Computed values

## PdNb2S4Se2 in C2/m
r2SCAN+D3(BJ) results
minimum first-shell coordination distance d_min of Nb: 2.475 Å
longest Nb bond length in the first coordination shell: 2.622 Å

## InGa3N4 in Amm2, +1% biaxial strain in the (001) plane
PBEsol results
cell volume per atom: 12.5 A^3/atom

## CuSiO3 in Pmma, orthorhombic, biaxially strained by +0.5% in the (001) plane
vdW-DF-C09 results
remark: not the ground state
total magnetic moment per atom: 0.20 Bohr magnetons per atom

## Zr3CuAu2Ga3Sn3 in P-1, triclinic, biaxially strained by -2% in the (010) plane
PET-MAD-S 1.6 (machine-learned potential) results
strain-induced change in total energy: 8.632 meV per atom
mean in-plane stress (negative in compression): -3.703 GPa

## Cu2Sb in Fm-3m, cubic
HSE06 results
formation energy from the elements: 0.07 eV per atom
experiment: Cu2Sb (γ, P4/nmm): formation enthalpy -0.0435 eV/atom

## Sr3InO in Pm-3m, cubic, biaxially strained by -2% in the (001) plane
HSE06 results
softest optical mode frequency at q = 0 (negative if unstable): 78.97 cm-1

## GaAl4As4Bi in I-4m2
PET-OMat-S (machine-learned potential) results
remark: without LO-TO splitting
highest Γ-point phonon frequency: 365 cm-1

## Ti2Sn in P63/mmc, hexagonal, 4 GPa
vdW-DF3-opt2 results
cell volume per atom: 17.4 A^3/atom
experiment: Ti2Sn (P63/mmc) at ambient pressure: volume 17.81 Å³/atom (diffraction)

## L12 TaRh3, +2.25% [110]/[001] shear strain
PBEsol results
softest optical mode frequency at q = 0 (negative if unstable): 121.9 cm-1

## NiAs-type FeTe
CHGNet 0.3.0 (machine-learned potential) results
cell volume per atom: 18.4 A^3/atom
experiment: volume 17.67 Å³/atom (diffraction)

## Na2InI3 in Immm, orthorhombic
WC results
cell volume per atom: 35.6 A^3/atom

## LaLuCu2O2Se2 in P4mm, +1% biaxial strain in the (100) plane
HSE06 results
computed smallest direct gap: 2.028 eV

## CdZn7Se2Te6 in Pmm2, orthorhombic, +1.6% biaxial strain in (010), no Poisson relaxation
PBEsol results
remark: without LO-TO splitting
highest Γ-point phonon frequency: 198 cm-1

## TiSiC2 in Pmc21, orthorhombic
B3LYP results
computed Eg: 1.79 eV

## InAlS2 in Cc, monoclinic
PBEsol results
remark: without LO-TO splitting
highest Γ-point phonon frequency: 473 cm-1

## ZrPt3B in Pm-3m, cubic
PBEsol results
remark: doubtful: the cell is unstable against strain in DFT
C11: 327.1 GPa
C12: 171.4 GPa
C44: -54.86 GPa